Simulation summary

- Ba3MoS6 (C2/m, monoclinic): r²SCAN0 (remark: doubtful) calculated direct gap Eg,dir 1.482 eV
- chalcopyrite CdSnAs2 (I-42d), -1.5% biaxial strain in the (001) plane: sX-LDA calculated direct gap Eg,dir 0.250 eV, E_strain 3.054 meV atom⁻¹, mean in-plane stress (negative in compression) -1.171 GPa; vs measured: unstrained CdSnAs2 (I-42d): band gap 0.26 eV
- Y3Sc2InN6 (Pmm2): TPSSh calculated direct gap Eg,dir 1.170 eV
- selenium (Se) (C2/c, monoclinic): LC-ωPBE calculated direct gap Eg,dir 5.937 eV; vs measured: Se (P3221): smallest direct gap 1.95 eV (at an unstated temperature)
- C10H7Bi3 (P-1, triclinic), on the lattice of C10H7Sb3: B3LYP (remark: doubtful: the k-mesh, or the interpolation on it, may be too coarse) calculated direct gap Eg,dir 1.400 eV
- GaAlPAs (P3m1, trigonal): hybrid DFT (HSE06) calculated direct gap Eg,dir 2.001 eV, hole conductivity effective mass (directional harmonic mean) 0.244 mₑ
- SrMg5P4 (P-3m1), +2.25% shear strain between [11-20] and [0001]: hybrid DFT (HSE06) calculated direct gap Eg,dir 2.646 eV, E_strain 1.235 meV atom⁻¹, shear stress σs 0.829 GPa
- CsPH (P1, triclinic): hybrid DFT (HSE06) calculated direct gap Eg,dir 2.873 eV, modulus of rigidity (Hill average) 3.41 GPa, polycrystalline Young's modulus (Hill) 9.14 GPa, polycrystalline Poisson's ratio ν (Hill average) 0.338, longitudinal sound speed in the polycrystalline material 2.252 km/s, shear sound speed (polycrystalline) 1.114 km/s
- Pb3Zn5S8 (P3m1, trigonal), on the lattice of Pb3Cd5S8: hybrid DFT (HSE06) calculated direct gap Eg,dir 1.320 eV
- Sn2Pt3S5Se5 (P3m1, trigonal), on the lattice of Ti2Pt3S5Se5: HSE06+D3(BJ) calculated direct gap Eg,dir 1.259 eV
- bismuth oxyselenide (Bi2O2Se) (I4/mmm, tetragonal): DFT (r2SCAN) calculated direct gap Eg,dir 1.783 eV
- Y2TaNbO8 (P2, monoclinic): HSE06@PBE calculated direct gap Eg,dir 5.873 eV
- Ru2As3P (Pm, monoclinic), -1.2% biaxial strain in the (001) plane: DFT-PBEsol calculated direct gap Eg,dir 0.860 eV
- Pb4CdS2Se3 (R3m, rhombohedral), at 4 GPa: GW (G0W0@r²SCAN) calculated direct gap Eg,dir 0.689 eV
- Bi2SnTeSe4 (P1, triclinic): hybrid DFT (HSE06) calculated direct gap Eg,dir 1.278 eV
- C6F8O4 (P-1, triclinic), +3% uniaxial strain along [100], other dimensions held: HSE06+D3 calculated direct gap Eg,dir 4.580 eV
- CsMnSb (P4/nmm, tetragonal): GW (G0W0@HSE06) calculated direct gap Eg,dir 1.338 eV
- CaPb4S5 (I4/m, tetragonal): hybrid DFT (HSE06) calculated direct gap Eg,dir 1.709 eV, median optical excitation energy 4.226 eV
- HfZr2S6 (C2/m): HSE12s calculated direct gap Eg,dir 1.776 eV
- C10H10Br2CdN6O2 (P-1, triclinic): evGW0@PBEsol calculated direct gap Eg,dir 4.990 eV
- CsAgO (I4/mmm), on the lattice of CsAuO: hybrid DFT (HSE06) calculated direct gap Eg,dir 2.747 eV, modulus of rigidity (Hill average) 8.74 GPa, polycrystalline Young's modulus (Hill) 23.33 GPa, C11 40.23 GPa, C12 16.42 GPa, C13 14.85 GPa
- CdZn5STe3Se2 (Pm, monoclinic): DFT (r2SCAN) calculated direct gap Eg,dir 1.216 eV
- MgCd6S7 (R3m, rhombohedral), +1.5% biaxial strain in the (0001) plane: DFT (r2SCAN) calculated direct gap Eg,dir 1.738 eV
- Cu3AgNb4O12 (P1, triclinic), at 2.5 GPa: hybrid DFT (HSE06) calculated direct gap Eg,dir 2.056 eV
- C8H10ClN3O (P-1, triclinic), at 0.5 GPa: DD-RSH-CAM calculated direct gap Eg,dir 5.260 eV
- SrGe5Te6 (C2/m, monoclinic), on the lattice of SrSn5Te6: hybrid DFT (HSE06) calculated direct gap Eg,dir 1.193 eV
- Rb2PdS2 (Cmc2_1, orthorhombic): DD-RSH-CAM calculated direct gap Eg,dir 3.503 eV
- Rb2LiNF6 (Fm-3m, cubic): DFT (LDA) calculated direct gap Eg,dir 2.974 eV
- Al2NP (Pmma): HSE06+D3 calculated direct gap Eg,dir 1.119 eV
- Mg2SeS (Pmc2_1, orthorhombic): DFT (r2SCAN) calculated direct gap Eg,dir 3.697 eV
- C7H4Br2S (P2_1/m, monoclinic): RS-DDH calculated direct gap Eg,dir 2.989 eV
- BiSbO2Se (Cmmm, orthorhombic): GW (G0W0@HSE06) calculated direct gap Eg,dir 1.675 eV